First-principles data

Crystal  Symmetry  System  Method  Volume per atom [Å^3/atom]  experiment
cubic SnTe  -  nonmagnetic calculation  r2SCAN+rVV10  31.7  SnTe (Fm-3m): volume 31.11 Å³/atom (diffraction)
PdSiSe  P2₁3  -  r²SCAN  17.8  -
Na₅InTe₃  P2₁/c  -  r2SCAN+rVV10  30.8  -
Na₂ZnNiO₄  P2/m  -  r²SCAN  10.0  -
LaAlS3  Pna21  -  r2SCAN+rVV10  23.0  -
AcTaO₄  Cmc2₁  -  r²SCAN  14.2  -
Mn3Ge2  R-3m  -  r²SCAN  15.1  -
MnAl₂B  Pmmm  -  r²SCAN  11.8  -